Calculated properties

ZrTiSiGe (#6) / PET-OMAD-S (machine-learned potential) / K0 133 GPa
LiPtF6 (R-3), +0.5% uniaxial strain along [0001] / PBE / computed band gap 0.00 eV
NbMoPt2 (#25) / MACE-MPA-0 (machine-learned potential) / cell volume per atom 15.8 Å3/atom
Li7Ag2N3 (#166) / LDA (remark: doubtful: the gap is so narrow that the bands may be inverted) / electron effective mass 0.19 m_0
ordered Ge0.5Si2.5N4 (#6), -1% uniaxial strain along [010] / r2SCAN / cell volume per atom 10.6 Å3/atom
Zr2Nb3N5 (R-3m) / PBE / cell volume per atom 11.3 Å3/atom
In4C2Ge (#160), at 4 GPa / rev-vdW-DF2 / lattice parameter a 3.496 Å / cell parameter along the c axis 38.45 Å / density 6.806 g/cm^3 / avg. NN distance rNN 2.400 Å / shortest C nearest-neighbour distance 2.138 Å / d_max from C to its first coordination shell 2.362 Å
K2AgTaS4 (#70) / r2SCAN / hole conductivity effective mass (directional harmonic mean) 1.399 m_0
quartz (silicon dioxide) (#154), +1.5% uniaxial strain along [0001] / PBEsol (remark: without LO-TO splitting) / highest phonon wavenumber at q = 0 (without LO–TO splitting) 1144 cm⁻¹; vs experiment: unstrained SiO2 (P3221): highest zone-centre phonon 1157 cm⁻¹ (1.5 K, infrared reflectivity fit)
FeNiB2 (#119), -3.6% biaxial strain in the (001) plane / PET-OMat-S (machine-learned potential) / cell volume per atom 7.7 Å3/atom
NdPd2As2 (#139) / PBE / magnetic moment 0.68 Bohr magnetons per atom
SnGe2N4 (P21/m), -0.5% biaxial strain in the (100) plane / PBE0@PBE / computed Eg (direct) 3.281 eV
Al4P3Sb (Cm) / LAK / computed Eg (direct) 1.351 eV
HfZrS3Se (#156) / PBE+D3(BJ) / stiffness matrix element C13 9.03 GPa / stiffness matrix element C33 45.33 GPa / stiffness matrix element C44 12.84 GPa
1T-tin(IV) selenide (#164) / LDA / computed band gap 0.17 eV; vs experiment: band gap 0.97 eV (CdI2 type, single crystal, 300 K, indirect, forbidden transitions, optical absorption edge)
KNbO3 (Amm2) / MACE-MPA-0 (machine-learned potential) / cell volume per atom 13.7 Å3/atom; vs experiment: volume 12.94 Å³/atom (diffraction)
ZrTi3Si2Ge2 (#6), -0.8% biaxial strain in the (010) plane / r2SCAN / lattice parameter a 5.103 Å / cell length b 3.700 Å / cell parameter along the c axis 7.218 Å / density 5.675 g/cm^3 / avg. NN distance rNN 2.538 Å / shortest Zr nearest-neighbour distance 2.634 Å
La3TiAl2O9 (#123) / PBE / N(E) within ~0.4 eV of EF 0.160 states/eV per atom / spin polarisation of the electronic states near the Fermi level 36.79 % / max. atomic spin moment ms 0.600 Bohr magnetons
VPtTe4 (P2/m) / HSEsol / magnetic moment 0.30 Bohr magnetons per atom
Li2TaNbO6 (#146), +2.4% biaxial strain in the (0001) plane / PBE (remark: doubtful) / electron effective mass 2.89 m_0
PbWO5 (#6) / MACE-MPA-0 (machine-learned potential) / cell volume per atom 14.5 Å3/atom
Ca2HgSb (#225), +1% biaxial strain in the (111) plane / LDA (remark: doubtful) / E_strain 1.514 meV atom⁻¹
GaAl2BP4 (#25) / MACE-MPA-0 (machine-learned potential) / cell volume per atom 18.4 Å3/atom
Sr2ZrNbO6 (#87) / MACE-MPA-0 (machine-learned potential) (remark: without LO-TO splitting) / highest phonon wavenumber at q = 0 (without LO–TO splitting) 662 cm⁻¹